Calculated properties

When unstrained GeP (C2/m) is measured, the band gap is 0.9 eV. With HSE06+D3(BJ), we obtain for GeP in P-3m1 (in the unit cell of SiP) a calculated E_gap of 0.00 eV.
With PBE0-1/3, we obtain for ordered Cd0.75Hg0.25Te in Pc (remark: doubtful: it includes the strain energy of another functional's geometry) an energy relative to the I-42m ordering of -0.267 meV per atom.
With r2SCAN+D4, we obtain for Cs2UO4 in I4/mmm (remark: without LO-TO splitting) a highest optical phonon frequency at Γ of 669 cm-1.
Calculations on FrRb2VTe4 in I-42m with PET-MAD-S 1.6 (machine-learned potential) yield a cell volume per atom of 44.9 A^3/atom.
Calculations on Ti3PtS8 in P-3m1 with rev-vdW-DF2 yield an E_form of -1.21 eV/atom.
In the lab, CO2 (solid, Pa-3) at ambient pressure shows a Young's modulus of 13.12 GPa (80 K). With PET-MAD-S 1.6+D3(BJ) (machine-learned potential), we obtain for CO2 in P42/mnm (pressure: 1.5 GPa) a Voigt–Reuss–Hill shear modulus of 7.19 GPa, an isotropic Young's modulus in the Voigt–Reuss–Hill (VRH) scheme of 19.12 GPa, a C11 of 21.48 GPa, a C12 of 18.15 GPa, a C13 of 15.72 GPa and a C33 of 26.86 GPa.
Calculations on K2ScTlCl6 in R3 (ordered R3 structure with 30% unlike-atom pairs) with DFT (PBEsol) yield an E_form of -1.88 eV/atom.
With HSE06 hybrid DFT, we obtain for Cu2CdGeSeS3 in Cm (ordered Cm structure with 50% unlike-atom pairs) a cell volume per atom of 21.0 A^3/atom.